tetragonal SiO2 in I-4, neutral O-site vacancy (V_O) (site 1 of 2), 36-atom supercell / HSE06@PBE / calculated widest DOS gap near the Fermi level EF 6.884 eV / calculated energy separation between the highest filled and lowest empty states 6.884 eV; vs measured: undoped SiO2 (phase not stated): band gap 9.0 eV (300 K)
orthorhombic Li2CrO4 in Cmcm / HSE / calculated widest DOS gap near the Fermi level EF 3.897 eV / calculated energy separation between the highest filled and lowest empty states 3.897 eV
HfZrSi2O8 in I-4m2 / PBE0 / calculated widest DOS gap near the Fermi level EF 7.253 eV / calculated energy separation between the highest filled and lowest empty states 7.253 eV
defect chalcopyrite ZnGa2Te4, neutral Ga-site vacancy (V_Ga) (site 2 of 2), 35-atom supercell / PBE0@PBE / calculated widest DOS gap near the Fermi level EF 1.530 eV / calculated energy separation between the highest filled and lowest empty states 1.530 eV / net spin magnetic moment per cell 1 μ_B / maximum spin magnetic moment on a single atom 0.192 μ_B; vs measured: undoped ZnGa2Te4 (defect chalcopyrite, I-4): band gap 1.35 eV (298 K, structure assignment uncertain)
Y2Te2Se, free-standing 2D crystal / HSE03 / calculated widest DOS gap near the Fermi level EF 1.320 eV / calculated energy separation between the highest filled and lowest empty states 1.320 eV
Bi3Sb3Se4Te5, neutral Se antisite on the Te site (Se_Te) (site 5 of 5) in a sheet, 30-atom supercell / optB86b-vdW / calculated widest DOS gap near the Fermi level EF 0.653 eV / calculated energy separation between the highest filled and lowest empty states 0.653 eV
rhombohedral In3GaSe2S2 in R3m, Se-site Cl (Cl_Se) (next to 3 In), site fraction 1/8 / PBE+D3(BJ) (remark: doubtful: the moment doesn't fit the electron count, so bands are partly filled on this k-mesh) / calculated widest DOS gap near the Fermi level EF 0.342 eV / calculated energy separation between the highest filled and lowest empty states 0.000 eV
cubic BaSr3F8 in Pm-3m, Sr-site La (La_Sr), site fraction 1/6 / GGA-PBEsol / calculated widest DOS gap near the Fermi level EF 6.159 eV / calculated energy separation between the highest filled and lowest empty states 0.000 eV
2H-SiC in P63mc, neutral Si-on-C antisite, 36-atom cell / HSE06@PBE / calculated widest DOS gap near the Fermi level EF 2.482 eV / calculated energy separation between the highest filled and lowest empty states 2.482 eV; vs measured: undoped SiC (2H, P63mc): band gap 3.3 eV
monoclinic BiSb5Se3Te6 in Cm, neutral Te-site vacancy (V_Te) (site 5 of 6), 45-atom supercell / HSE / calculated widest DOS gap near the Fermi level EF 0.523 eV / calculated energy separation between the highest filled and lowest empty states 0.523 eV
trigonal SnPtS4 in P3m1 / HSE06@PBE (remark: doubtful: the step to a band edge, which was taken from another method's bands, may not hold here) / calculated widest DOS gap near the Fermi level EF 1.385 eV / calculated energy separation between the highest filled and lowest empty states 1.385 eV
rhombohedral Ag2SiTeO6 in R3, Si-site Ge (Ge_Si), site fraction 1/4 / HSE06@PBE (remark: doubtful) / calculated widest DOS gap near the Fermi level EF 2.104 eV
Ge3Si3N8 in Pm, neutral Ge vacancy (site 1 of 3), 28-atom cell / B3LYP / calculated widest DOS gap near the Fermi level EF 2.656 eV / calculated energy separation between the highest filled and lowest empty states 0.000 eV / net spin magnetic moment per cell 4 μ_B / maximum spin magnetic moment on a single atom 0.734 μ_B
trigonal ZnI2O6 in P3 / HSEsol / calculated widest DOS gap near the Fermi level EF 4.270 eV / calculated energy separation between the highest filled and lowest empty states 4.270 eV; vs measured: ZnI2O6 (P21): band gap 3.9 eV (powder, optical absorption edge)
tetragonal InGa2N3 in I-4m2, neutral Ga-site vacancy (V_Ga), 30-atom supercell / LAK / calculated widest DOS gap near the Fermi level EF 0.408 eV / calculated energy separation between the highest filled and lowest empty states 0.362 eV
trigonal RbLi2H3 in P-3m1 / SCAN / calculated widest DOS gap near the Fermi level EF 2.857 eV / calculated energy separation between the highest filled and lowest empty states 2.857 eV
Zr2S3Se in P3m1, neutral Se-on-S antisite (site 1 of 3), 24-atom cell / HSE / calculated widest DOS gap near the Fermi level EF 1.028 eV / calculated energy separation between the highest filled and lowest empty states 1.028 eV
CdZnTe2 in R3m, neutral Te vacancy (next to 1 Cd and 3 Zn), 28-atom cell / GGA-PBE / calculated widest DOS gap near the Fermi level EF 1.156 eV / calculated energy separation between the highest filled and lowest empty states 1.156 eV
orthorhombic SnSiO4 in Cmmm, neutral O-site vacancy (V_O) (4-fold site), 24-atom supercell / HSE06@PBE / calculated widest DOS gap near the Fermi level EF 3.477 eV / calculated energy separation between the highest filled and lowest empty states 3.477 eV
orthorhombic HfGeO4 in Pmn2_1 / mBJ / calculated widest DOS gap near the Fermi level EF 3.769 eV / calculated energy separation between the highest filled and lowest empty states 3.769 eV
trigonal Al2InGaO6 in P-3m1, O-site Cl (Cl_O) (next to 1 Al and 3 Ga), 5.56% Cl-doped / DFT-LDA / calculated widest DOS gap near the Fermi level EF 2.520 eV / calculated energy separation between the highest filled and lowest empty states 0.000 eV
CuAu-ordered Ga2PAs in P-4m2, neutral P-on-Ga antisite, under +1% of biaxial strain in the (001) plane, 32-atom cell / HSE06@PBE / calculated widest DOS gap near the Fermi level EF 0.527 eV / calculated energy separation between the highest filled and lowest empty states 0.527 eV; vs measured: undoped Ga2PAs (alloy, F-43m): band gap 2.0 eV (300 K)
tetragonal Ba2PbTiO6 in P4mm, neutral Pb antisite on the Ba site (Pb_Ba), 40-atom supercell / GGA-PBE / calculated widest DOS gap near the Fermi level EF 1.046 eV / calculated energy separation between the highest filled and lowest empty states 1.046 eV
trigonal Sn2S3Se in P3m1, neutral Se-site vacancy (V_Se), 24-atom supercell / HSE06@PBE / calculated widest DOS gap near the Fermi level EF 0.709 eV / calculated energy separation between the highest filled and lowest empty states 0.709 eV